Calculated properties

| formula | space group | case | method | remark | volume [Å^3/atom] | experiment |
|---|---|---|---|---|---|---|
| tetragonal ZrMoN | #129 | - | LDA | - | 13 | - |
| tetragonal FeRh3Al2 | #123 | -3% uniaxial deformation along [100] | r2SCAN | - | 13 | - |
| rhombohedral NaLi2MoF6 | #148 | -1.5% uniaxial deformation along [0001] | LC-ωPBE | - | 12 | - |
| tetragonal ScZrP2 | #123 | - | LDA | - | 18 | - |
| monoclinic Ag2In2TeSe3 | #5 | - | LDA | - | 28 | - |
| monoclinic Sr2Ca2Mg2SbAsP2 | #8 | - | PBEsol | - | 26 | - |
| TiV2MoO6 | R3 | - | PET-OMat-S (machine-learned potential) | - | 11 | - |
| trigonal Ga3AsSb2 | #156 | - | HSE06 | - | 27 | - |
| In3Al2PSb4 | R3m | - | PBEsol | - | 30 | - |
| orthorhombic MoW2N6 | #21 | pressure: 1 GPa | r2SCAN | - | 20 | - |
| monoclinic MgPb4Te4Se | #12 | - | LDA | - | 30 | - |
| monoclinic GdSiO | #12 | -2% uniaxial deformation along [11-20] | PBEsol | - | 17 | - |
| Ba3SrMg2As4 | Cm | - | r2SCAN | - | 32 | - |
| rhombohedral Cu2AgB | #160 | - | PBEsol | - | 12 | - |
| hexagonal Hf2PdN | #194 | - | mBEEF | - | 15 | - |
| trigonal Sn2Ge9Si | #156 | - | r2SCAN | - | 25 | - |
| tetragonal Cd5SeTe4 | #119 | - | Stillinger-Weber (force field) | - | 33 | - |
| orthorhombic Al3BP3As | #25 | (001) in-plane biaxial strain of -0.5% | PET-OMat-S (machine-learned potential) | - | 19 | - |
| Ti2NbV2Fe | C2/m | -4.5% biaxial strain in the (100) plane | HSE06 | - | 14 | - |
| orthorhombic Al3NP2 | #44 | pressure: 15 GPa | PBEsol+D3 | - | 15 | - |
| tetragonal Cd5Cu | #123 | - | PBEsol | - | 19 | - |
| rock-salt indium(II) telluride | - | - | PBEsol | - | 29 | volume = 29.22 Å³/atom (diffraction) |
| cubic RbTcF6 | #225 | (110) in-plane biaxial strain of +2% | PET-OMat-S (machine-learned potential) | - | 27 | - |
| cubic Ba2TiFeO6 | #225 | - | HSE06 | - | 12 | - |
| monoclinic tin(II) selenide (SnSe) | #11 | - | r2SCAN+rVV10 | - | 27 | SnSe (Fm-3m): volume = 27.27 Å³/atom (diffraction) |
| monoclinic HgTl2SnI4 | #12 | - | HSE06 | - | 42 | - |
| monoclinic zinc pyroarsenate (Zn2As2O7) | #15 | - | HSE06 | - | 13 | - |
| orthorhombic Ta2MoB4 | #71 | - | SevenNet-l3i5 (machine-learned potential) | - | 10 | - |
| tetragonal ZnY2Sc | #123 | - | MS-B86bl | - | 26 | - |
| orthorhombic KNaAu2Te2 | #38 | - | PBEsol | doubtful: it relaxed to a cell whose proportions differ from the given one's by over 8% | 32 | - |
| CdHg4SeTe4 | R3m | +1.5% biaxial strain in the (11-20) plane | LDA | - | 33 | - |
| tetragonal Ca2PtGaN | #123 | - | r2SCAN+SOC | - | 19 | - |